Computed values

Formula; Space group; Case; experimental value; Functional; Remark; Result
rhombohedral AgLuO2; R-3m, no. 166; -; -; DFT-PBE; -; effective mass of electrons 0.24 m0
orthorhombic Ta2O5; Pbam, no. 55; -; Ta2O5 (phase not stated): band gap 4.0 eV; PBE0; -; calculated VBM–CBM gap 5.21 eV
IrCoSi2; P21; +2.4% uniaxial strain along [001]; -; DFT-PBEsol; -; "length of lattice vector a 4.523 Å; b-axis length 4.557 Å; c-axis length 4.689 Å; theoretical density 10.56 g/cc; avg. NN distance rNN 2.362 Å; shortest Ir nearest-neighbour distance 2.383 Å"
monoclinic LaLuTa2O8; P2, no. 3; -; -; HSE06@PBE; -; calculated Eg^dir 6.111 eV
Zr2TiC; P63/mmc; +0.8% biaxial strain in the (0001) plane; -; DFT-PBEsol; -; "length of lattice vector a 3.244 Å; c-axis length 14.97 Å; theoretical density 5.896 g/cc; avg. NN distance rNN 2.482 Å; shortest Zr nearest-neighbour distance 2.286 Å; longest Zr–X distance (X = first-shell neighbor) 2.286 Å"
CdMnTe2; Pmmm; +3.6% shear strain between [010] and [100]; -; DFT-PBEsol; doubtful; DOS within ~0.4 eV of EF 0.235 states/eV per atom
cubic Zr2Ga6C; Fm-3m, no. 225; -; -; DFT (LDA); -; DOS within ~0.2 eV of EF 0.574 states/eV per atom
4H-ZnS; P63mc, no. 186; P63mc starting geometry; ZnS (phase not stated): formation enthalpy -48.5 kcal/mol (298 K); TPSS; doubtful: it includes the strain energy of another functional's geometry; formation energy per atom -0.78 eV/atom
BiSbS3; Cc; -; -; DFT-PBEsol; -; cell volume per atom 24.1 Å3/atom
monoclinic TaNbCN; Cm, no. 8; under an applied pressure of 1.5 GPa; -; DFT-PBE; -; cell volume per atom 11.2 Å3/atom
rhombohedral Sb10Te3; R-3m, no. 166; -; volume 30.84 Å³/atom (293 K, diffraction); PBE+D3(BJ); -; cell volume per atom 30.4 Å3/atom
MoSSe; -; free-standing 2D crystal, in-plane εxx = εyy = +2%; -; CHGNet 0.3.0 (machine-learned potential); -; lowest optical phonon frequency at Γ (imaginary shown as negative) 149.1 cm-1
monoclinic ordered Sn0.25Ge0.25Si0.5O2; Pm, no. 6; -1% equibiaxial strain in (010); -; DFT (LDA); -; "ΔE vs. the undeformed cell 2.631 meV/atom; mean in-plane stress σ∥ (positive = tensile) -4.791 GPa"
monoclinic RuCoNi2; Cc, no. 9; +1.2% [100] uniaxial strain; -; SevenNet-l3i5 (machine-learned potential); -; cell volume per atom 11.6 Å3/atom
hexagonal MgIr6Ga6; P6/mmm, no. 191; -; -; DFT-PBE; -; calculated VBM–CBM gap 0.00 eV
trigonal V2N; P-3m1, no. 164; in the Ta2N lattice; -; DFT (LDA); -; calculated VBM–CBM gap 0.00 eV
trigonal MgSnN2; P3m1, no. 156; -2% equibiaxial strain in (0001); -; DFT-PBE; -; "length of lattice vector a 3.384 Å; c-axis length 5.666 Å; theoretical density 5.055 g/cc; avg. NN distance rNN 2.050 Å; shortest Sn nearest-neighbour distance 2.004 Å; longest Sn–X distance (X = first-shell neighbor) 2.138 Å"
rhombohedral Pr2TiAlO6; R-3, no. 148; -1% [0001] uniaxial strain; -; DFT-r2SCAN; -; largest local magnetic moment (spin contribution) 2.138 Bohr magnetons
orthorhombic LiLa4CuO8; Cmmm, no. 65; +1.6% [100] uniaxial strain; unstrained LiLa4CuO8 (Cmmm): volume 12.96 Å³/atom (diffraction); PET-MAD-S 1.6 (machine-learned potential); -; cell volume per atom 13.0 Å3/atom
cubic CaCo2S4; Fd-3m, no. 227; -; -; DFT-PBEsol; -; effective mass of electrons 0.58 m0
cubic LaAs; Fm-3m, no. 225; in the LaP lattice; -; DFT-PBEsol; -; calculated VBM–CBM gap 0.00 eV
rhombohedral Co3NiGe4; R3, no. 146; -; -; DFT-PBE; -; DOS within ~0.2 eV of EF 0.468 states/eV per atom
cubic Co; Fm-3m, no. 225; -; "C12 160 GPa (298 K), C44 92 GPa (298 K); Co (cubic close-packed (fcc), nanocrystalline, Fm-3m): ordered moment 1.8 μB (film, 21.6 nm, for Co, 300 K, SQUID magnetometry)"; DFT-PBE; -; "C12 170.1 GPa; C44 142.8 GPa; largest local magnetic moment (spin contribution) 1.684 Bohr magnetons"
monoclinic ordered Sn0.5Ge1.5SiN4; Pm, no. 6; +1.6% [100] uniaxial strain; -; mBJ; doubtful; hole effective mass (harmonic mean over directions) 2.027 m0